Simulation summary

Crystal & Space group & Case & Theory & Remark & Result & lab value \\
\hline
hexagonal NaRbTe & P$\bar{6}$2m, no. 189 & - & GGA-PBEsol & - & calculated density 3.327 g/cm^3; average distance from each atom to its closest neighbor 3.494 Å; unit-cell parameter a 9.059 Å; unit-cell parameter c 4.974 Å; average distance from the Rb site to its 12 nearest neighbors 3.831 Å & - \\
tetragonal Mn$_{3}$Ge & I4/mmm, no. 139 & - & GGA-PBEsol & not the ground state & DOS near E$_{F}$ (about ±0.2 eV) 0.760 states/eV per atom; mean carrier speed at the Fermi energy 2.592 10⁵ m/s; near-E$_{F}$ spin polarization -8.76 %; largest local magnetic moment (spin contribution) 1.769 μB & ordered moment 1.9 μB (D0_22, for Mn, 298 K, composition Mn3.4Ge, site II) \\
monoclinic ZrSnO$_{4}$ & P2$_{1}$/c, no. 14 & - & PET-OMat-S (machine-learned potential) & - & volume per atom 13 Å³/atom & - \\
rhombohedral BaTiO$_{3}$ & R3m, no. 160 & at 16 GPa & PET-OMAD-S (machine-learned potential) & - & K$_{0}$ 240 GPa & BaTiO3 (rhombohedral perovskite, R3m): bulk modulus 124 GPa (175 K, high-pressure neutron powder diffraction) \\
monoclinic Ti$_{4}$S$_{5}$Se$_{3}$ & Pm, no. 6 & - & rVV10 & - & volume per atom 21 Å³/atom & - \\
orthorhombic Ir$_{5}$Si & Cmmm, no. 65 & - & r²SCAN & - & calculated band gap 0.0 eV & - \\
monoclinic Pb$_{2}$WO$_{5}$ & C2/c, no. 15 & - & HSE & - & calculated band gap 3.0 eV & band gap 3.4 eV (powder, UV/Vis reflectance edge) \\
tetragonal GaAl$_{2}$As$_{3}$ & I$\bar{4}$m2, no. 119 & +2.4% isotropic strain within the (110) plane & HSE12 & - & calculated band gap 2.1 eV & - \\
rhombohedral KBiSe$_{2}$ & R3m, no. 160 & at 3 GPa & HSE & - & calculated band gap 1.7 eV & KBiSe2 (R-3m) at ambient pressure: band gap 1.09 eV (powder, diffuse reflectance) \\
orthorhombic In$_{2}$TeSe & Ima2, no. 46 & - & LDA & - & calculated band gap 0.0 eV & - \\
trigonal HfTa$_{3}$Nb$_{2}$C$_{3}$ & P3m1, no. 156 & - & GGA-PBEsol & doubtful & DOS near E$_{F}$ (about ±0.2 eV) 0.503 states/eV per atom & - \\
CsNa2LaI6 & R3 & - & GGA-PBEsol & without LO-TO splitting & ω$_{max}$(Γ) 153 cm-1 & - \\
TiPtS2Se2 & P3m1 & - & LDA & - & volume per atom 19 Å³/atom & - \\
monoclinic W$_{2}$S$_{3}$Te & Pm, no. 6 & - & rVV10 & doubtful & electron effective mass m* 0.57 m₀ & - \\
hexagonal YNiSi & P6$_{3}$/mmc, no. 194 & - & PBEsol+DMFT & - & max. long-lived d moment (PM state) 0.074 μB; max. d-shell μ$_{inst}$ 0.999 μB; quasiparticle mass enhancement 1.153 & - \\
rhombohedral Ge$_{2}$HfN$_{4}$ & R3m, no. 160 & - & GGA-PBEsol & - & volume per atom 11 Å³/atom & - \\